First-principles data

| Crystal | Space group | System | Functional | Remark | Result | experiment |
|---|---|---|---|---|---|---|
| PdAu₄Ag₃ | I4/mmm | (001)-plane biaxial strain: -1.2% | hybrid DFT (HSE06) | - | calculated Eg 0.0 eV | - |
| C₆H₄BClF₃NO₂ | C2/c | - | N12-SX | - | calculated Eg 5.0 eV | - |
| Sn₂SiSSe₅ | P3m1 | at the lattice parameters of Sn₂GeSSe₅ | rVV10 | - | VRH shear modulus G 15.01 GPa; polycrystalline Young's modulus (Hill) 39.12 GPa; elastic stiffness coefficient c11 80.83 GPa; elastic stiffness coefficient c12 33.77 GPa; elastic stiffness coefficient c13 20.52 GPa; elastic stiffness coefficient c33 30.23 GPa | - |
| AgCuHgGeSe₄ | Ama2 | - | DFT (r2SCAN) | - | distance from mercury to the furthest atom in its first coordination sphere 2.721 Å | - |
| SnZnSSe | P63mc | - | hybrid DFT (HSE06) | - | electron band mass 0.75 m0 | - |
| simple cubic Bi | Pm3̄m | - | vdW-DF3-opt2 | - | cell volume per atom 35 Å³ per atom | Bi (R-3m): volume 35.07 Å³/atom (78 K, diffraction) |
| UPtIn | P-62m | +3% biaxial strain in the (10-10) plane | SevenNet-l3i5 (machine-learned potential) | - | cell volume per atom 22 Å³ per atom | - |
| TaI₃Br | C2/m | - | HSE06+D3(BJ) | - | cell volume per atom 32 Å³ per atom | - |
| VMoTaO₆ | P4₂nm | - | SevenNet-l3i5 (machine-learned potential) | not the ground state; doubtful: it relaxed to a cell whose proportions differ from the given one's by over 8%; without LO-TO splitting | maximum zone-center phonon frequency (no LO-TO splitting) 774 cm⁻¹ | - |
| Ga₅NP₄ | Imm2 | - | DFT (PBEsol) | - | cell volume per atom 18 Å³ per atom | - |
| Ta₅Mo | Cmmm | - | EAM (force field) | - | cell volume per atom 18 Å³ per atom | - |
| Cu2GaAlS4 | I-4 | +3% uniaxial strain along [110], other dimensions held | DFT (PBEsol) | - | calculated Eg 1.1 eV | - |
| RbCdBiBr₆ | P312 | - | TM | - | cell volume per atom 38 Å³ per atom | - |
| C₆H₁₂N₂S₄Sn | C2/c | - | DFT (LDA) | doubtful: it relaxed to a cell whose proportions differ from the given one's by over 8% | electron band mass 1.65 m0 | - |
| 2H-TaS₂ | P6₃/mmc | - | r²SCAN+D3(BJ) | - | cell volume per atom 20 Å³ per atom | volume 19.18 Å³/atom (diffraction) |
| Ta₂Rh₂In | I4/mmm | - | DFT (LDA) | - | cell volume per atom 16 Å³ per atom | - |